Computed values

| compound | space group | system | experiment | method | remark | result |
|---|---|---|---|---|---|---|
| wurtzite ZnO (10-10) | #186 | film 14.0 angstroms in thickness | ionisation energy = 7.82 eV ((10-10) face) | PW91 | - | IP 5.83 eV |
| scandium zirconium gallium germanide ScZrGa2Ge2 | #38 | (010) slab, film 5.8 angstroms in thickness | - | DFT (r2SCAN) | - | mean nearest-neighbour distance 2.781 angstrom; separation of the film's two opposite outermost atomic planes 4.574 angstrom; minimum atomic pair distance r_min 2.649 angstrom |
| LiLaIn6 | P4/mmm | - | - | DFT (PBEsol) | - | average volume per atom 24.2 Å3/atom |
| magnesium scandium gallium oxide MgScGaO4 | #160 | - | - | SevenNet-0 (machine-learned potential) | - | ΔHf -2.73 eV/atom |
| tantalum carbide Ta2C | #162 | - | - | MACE-MPA-0 (machine-learned potential) | - | elastic stiffness constant C44 117.6 GPa |
| C49-TiSi2 | - | with +1.5% equibiaxial strain applied parallel to (010) | - | PBE+D2 | - | electronic DOS in a window of about ±0.4 eV centered on the Fermi energy 0.307 states/eV per atom |
| Cd3Zn3TeS2Se3 | #157 | neutral V_Cd center, calculated in a cell of 36 atoms | - | DFT (PBE) | doubtful: the moment doesn't fit the electron count, so bands are partly filled on this k-mesh | total spin moment ms of the cell 0.727 Bohr magnetons; largest atomic spin magnetic moment 0.104 Bohr magnetons |
| InGaAl2Sb4 | P-4m2 | - | - | MACE-MPA-0+D3(BJ) (machine-learned potential) | - | ΔHf -0.08 eV/atom |
| ordered GeS0.5Se0.5 | - | neutral V_Ge center (next to 2 S and 1 Se) in a sheet, calculated in a cell of 32 atoms | - | DFT (PBEsol) | - | thickness t measured between outermost atomic centres 2.830 angstrom; mean radial shift ⟨Δr⟩ of the defect's first neighbours (negative if inward) 0.250 angstrom; maximum host-atom displacement 0.298 angstrom |
| ordered CuS0.5Te0.5 | #99 | two-dimensional crystal, number of layers: 3 | - | PBE+D3(BJ) | - | electronic DOS in a window of about ±0.2 eV centered on the Fermi energy 0.643 states/eV per atom |
| intermetallic NiAgIn3 | #156 | - | - | MACE-MPA-0 (machine-learned potential) | - | G_VRH 24.00 GPa; Young's modulus (Voigt–Reuss–Hill average) 64.76 GPa; elastic stiffness constant C11 100.4 GPa; elastic stiffness constant C12 61.12 GPa; elastic stiffness constant C13 50.92 GPa; elastic stiffness constant C33 116.9 GPa |
| Mg6As2BiSb | #42 | - | - | SCAN | doubtful: it includes the strain energy of another functional's geometry | ΔHf -0.48 eV/atom |
| intermetallic AuIn2Sn2 (010) | #42 | film 7.3 angstroms in thickness | - | DFT (PBE) | doubtful: it includes the strain energy of another functional's geometry | surface energy σ 0.28 J/m^2 |
| ScAlN2 | P4/mmm | (110) surface, 10.7 Å film | - | DFT (PBE) | doubtful: it includes the strain energy of another functional's geometry | surface energy σ 0.91 J/m^2 |
| ThOS | P4/nmm | - | - | DFT (r2SCAN) | - | low-frequency dielectric constant 24.7 |
| lithium titanium selenide LiTi3Se6 | #164 | neutral N_i center, 30-atom cell, chemical potentials of the pure elements | - | rev-vdW-DF2 | doubtful: it includes the strain energy of another functional's geometry | formation energy 0.79 eV |
| rhombohedral Sb | R-3m | (0001) surface, 3.7 Å film | - | DFT (PBEsol) | - | IP 5.12 eV |
| B2 CoGa | Pm-3m | (110) surface, 8.1 Å film | - | DFT (PBEsol) | doubtful: it includes the strain energy of another functional's geometry | surface energy σ 1.82 J/m^2 |
| strontium lanthanum copper oxide SrLaCuO4 | #107 | (100) slab, film 9.5 angstroms in thickness | - | DFT (r2SCAN) | doubtful: it includes the strain energy of another functional's geometry | surface energy σ 1.18 J/m^2 |
| ruthenium nickel silicide RuNiSi4 | #123 | (101) slab, film 12.7 angstroms in thickness | - | DFT (r2SCAN) | doubtful: the cells may differ in a second way, such as a distortion that only some of them made, so their differences needn't come from the stated change | surface energy σ 1.07 J/m^2 |
| alpha-SnSe | #62 | two-dimensional crystal, number of layers: 4 | SnSe (orthorhombic (GeS-type, Pnma)): ionisation energy = 4.92 eV ((100) face, XPS secondary cut-off) | rev-vdW-DF2 | - | IP 4.54 eV |
| CoPtSi2 | Pmc21 | - | - | DFT (PBEsol) | - | lattice parameter a 3.374 angstrom; length of lattice vector b 5.906 angstrom; lattice parameter c 5.275 angstrom; calculated density 9.803 g/cm3; mean nearest-neighbour distance 2.296 angstrom; minimum atomic pair distance r_min 2.265 angstrom |
| SnGeSb2Te5 | #8 | neutral V_Sb center (site 1 of 2), calculated in a cell of 36 atoms | - | DFT (r2SCAN) | - | mean radial shift ⟨Δr⟩ of the defect's first neighbours (negative if inward) 0.123 angstrom; maximum host-atom displacement 0.390 angstrom |
| magnesium tantalum oxide MgTa2O6 | #31 | neutral V_Ta center, calculated in a cell of 36 atoms | - | DFT (PBE) | - | total spin moment ms of the cell 5 Bohr magnetons; largest atomic spin magnetic moment 0.929 Bohr magnetons |